DFT results

LuPt2Al (space group Fm-3m, no. 225) / r²SCAN / near-Fermi-level density of states (DOS, window half-width ≈ 0.2 eV): 0.402 states/eV per atom / avg. Fermi velocity v_F: 8.632 10⁵ m/s
Ca2LaInSi (space group I4mm, no. 107), (001) in-plane biaxial strain of -1% / v2-sregTM / near-Fermi-level density of states (DOS, window half-width ≈ 0.2 eV): 0.985 states/eV per atom
C10H9N3 (space group P-1, no. 2), under 1 GPa pressure / r2SCAN+D3(BJ) / orientationally averaged effective hole mass (harmonic average): 2.691 mₑ
Co2Al3Ni3 (space group Pm, no. 6) / GGA-PBEsol / net magnetic moment μ: 0.18 μB per atom
YPt3B2 (space group P6/mmm) / r²SCAN / average volume per atom: 14.1 Å^3/atom
Cd2AlO4 (space group I4/mmm, no. 139) / SevenNet-l3i5 (machine-learned potential) / E_f: -1.44 eV/atom
dimanganese phosphide (Mn2P) (space group P63/mmc, no. 194) / r²SCAN / elastic constant C33: 465.5 GPa / elastic constant C44: 120.0 GPa / Poisson's ratio (Voigt–Reuss–Hill average): 0.294 / v_L (polycrystal): 7.292 km s⁻¹ / transverse acoustic velocity v_T in polycrystalline form: 3.937 km s⁻¹ / Debye temperature derived from elastic moduli: 584.0 K
HfV3Al2C2 (space group P3m1), on the lattice of HfV3In2C2 / BLYP / near-Fermi-level density of states (DOS, window half-width ≈ 0.2 eV): 0.650 states/eV per atom
InAs (space group Fm-3m), on the lattice of InSb / HSEsol / calculated VBM–CBM gap: 0.00 eV [experimental value: unstrained InAs (phase not stated): band gap = 0.36 eV (direct, approximate value)]
Co5Pd4Ni (space group P3m1) / EAM (force field) / lowest Γ-point phonon frequency excluding acoustic modes (imaginary reported as negative): 33.75 1/cm
Co10CuRu (space group Cm, no. 8) / GGA-PBEsol / E_f: 0.09 eV/atom
calcium phosphide (Ca3P2) (space group P63/mmc, no. 194) / PET-OMat-S+D3(BJ) (machine-learned potential) / average volume per atom: 29.7 Å^3/atom
ordered CdS0.25Se0.75 (space group Pmm2, no. 25) / HSE / E_f: -0.77 eV/atom
V4ZrS10 (space group P-3m1) / TASK / near-Fermi-level density of states (DOS, window half-width ≈ 0.4 eV): 0.394 states/eV per atom / spin polarization near the Fermi level: 87.82 % / maximum spin magnetic moment on a single atom: 1.376 Bohr magnetons
Nb3W2Mo3 (space group Immm, no. 71) / HSE / near-Fermi-level density of states (DOS, window half-width ≈ 0.2 eV): 0.385 states/eV per atom
lutetium oxyselenide (Lu2O2Se) (space group P-3m1, no. 164) / HSEsol / average volume per atom: 15.9 Å^3/atom
ZrNb3Se8 (space group R-3m, no. 166), +2.4% biaxial strain parallel to (0001), zero out-of-plane strain / HSE / calculated VBM–CBM gap: 0.00 eV
Sc3Co4Zn (space group R-3m, no. 166) / GGA-PBEsol / near-Fermi-level density of states (DOS, window half-width ≈ 0.2 eV): 0.528 states/eV per atom
Fe3Pt4Ga (space group Pmmm, no. 47) / HSE / calculated VBM–CBM gap: 0.00 eV
AlMo5 (space group Cmmm), +0.75% biaxial strain in the (010) plane / HSE / average volume per atom: 15.4 Å^3/atom
RuNi2Cu3 (space group Pm), +1% biaxial strain in the (010) plane / MACE-MPA-0 (machine-learned potential) / average volume per atom: 12.2 Å^3/atom
ordered Al0.5Ga0.5Br3 (space group Fm-3m, no. 225) / DFT-LDA / calculated VBM–CBM gap: 0.00 eV
W2RuCo (space group P4/mmm, no. 123) / WC / near-Fermi-level density of states (DOS, window half-width ≈ 0.2 eV): 0.835 states/eV per atom / avg. Fermi velocity v_F: 4.931 10⁵ m/s
YGeTaO6 (space group P42nm, no. 102) / SevenNet-0 (machine-learned potential) / average volume per atom: 12.2 Å^3/atom
Rb2MnI6 (space group Fm-3m), on the lattice of K2MnI6 / MS1 / net magnetic moment μ: 0.33 μB per atom
Cd2Hg4S3Se3 (space group Cm), -2.4% biaxial strain in the (100) plane, other dimensions held / N12 / strain energy: 12.44 meV/atom / average in-plane stress (tensile positive): -2.960 GPa
tetragonal SrSnO3 (space group I4/mcm), at 1.5 GPa / PET-OMat-S (machine-learned potential) / average volume per atom: 13.6 Å^3/atom [experimental value: SrSnO3 (Pnma) at ambient pressure: volume = 13.07 Å³/atom (diffraction)]
YSc3Pd8Cu4 (space group Immm, no. 71), uniaxial [001] strain of +1.5%, laterally clamped / GGA-PBEsol / near-Fermi-level density of states (DOS, window half-width ≈ 0.4 eV): 0.327 states/eV per atom / strain energy: 2.171 meV/atom / uniaxial stress (+ tensile, − compressive): 3.223 GPa
PdAgZnCd (space group F-43m, no. 216) / GGA-PBEsol / lowest Γ-point phonon frequency excluding acoustic modes (imaginary reported as negative): 112.0 1/cm
V2Se (space group P4/nmm, no. 129) / PBEsol+DMFT / maximum long-time d-shell magnetic moment in the paramagnetic phase: 0.267 Bohr magnetons / largest unscreened (instantaneous) d-shell local moment: 1.907 Bohr magnetons / quasiparticle mass enhancement factor m*/m_b: 1.306
Zn7S3Se4 (space group Imm2, no. 44), (001) in-plane biaxial strain of +1% / Stillinger-Weber (force field) / average volume per atom: 21.7 Å^3/atom
ZrAu5Ag2 (space group I4/mmm, no. 139) / MACE-MPA-0 (machine-learned potential) / elastic constant C44: 44.22 GPa / Poisson's ratio (Voigt–Reuss–Hill average): 0.398 / v_L (polycrystal): 3.111 km s⁻¹ / transverse acoustic velocity v_T in polycrystalline form: 1.284 km s⁻¹ / Debye temperature derived from elastic moduli: 163.5 K